Within r²SCAN, a neutral Rh-on-Al antisite defect (Rh(Al)) in Nb2RhAl3 (No. 194) (periodic cell with 36 atoms) is found to have a mean outward shift of the defect site's first shell of neighbours of -0.009 Å and a largest shift of a host atom of 0.073 Å. the Hf4GeC2P (11-20) surface (No. 187) (slab thickness = 5.0 Å) was studied in r²SCAN, where its work function equals 3.57 eV. V substituting for Se in beta-InSe (P63/mmc) (1 in 16) was studied in r2SCAN+rVV10 (remark: doubtful: the moment doesn't fit the electron count, so bands are partly filled on this k-mesh), where its net spin moment of the cell equals 2.778 μB and its largest spin moment on one atom equals 2.713 μB. AlCu (P21/m) was studied in DFT-LDA (remark: doubtful: it includes the strain energy of another functional's geometry), where its energy of formation equals -0.19 eV per atom. In experiments on AlCu (η2, C2/m), the formation enthalpy is -39.9 kJ/mol. Cu3Nb2O8 (P-1) was studied in GGA-PBEsol (remark: not the ground state), where its density of states within about 0.4 eV of the Fermi level equals 0.296 states/eV per atom and its largest spin moment on one atom equals 0.535 μB. As measured, it has an ordered moment of 0.69 μB (triclinic, polar helicoidal magnetic phase, powder, for Cu, 1.6 K). The (10-11) surface of Ti8Ta6Al (R-3) (11.8 Å film) was studied in HISS (remark: doubtful: it includes the strain energy of another functional's geometry), where its surface energy equals 2.48 J/m². Sc3Rh2 (No. 164) was studied in DFT-LDA, where its density of states within about 0.2 eV of the Fermi level equals 0.745 states/eV per atom. Within SevenNet-0+D3(BJ) (machine-learned potential), the (001) surface of CdTe (Pnma) (11.5 Å film) is found to have a surface energy of 0.35 J/m².